{"formula": "pyrite-type RuS2", "sg": "Pa-3", "case": "on the r2SCAN structure", "xc": "PBE0", "calculated direct band gap [eV]": 2.81, "expt.": "smallest direct gap = 1.85 eV"}
{"formula": "CaAlSiN3", "sg": "Cc", "xc": "revPBE", "calculated direct band gap [eV]": 3.48, "expt.": "CaAlSiN3 (alloy, Cmc21): band gap = 5.0 eV"}
{"formula": "strontium gallium sulfide (SrGa₂S₄)", "sg": "No. 70", "xc": "MS2", "calculated direct band gap [eV]": 3.33}
{"formula": "SrBi₂O₆", "sg": "No. 162", "xc": "HSE06, corrected for spin-orbit coupling", "calculated direct band gap [eV]": 3.08}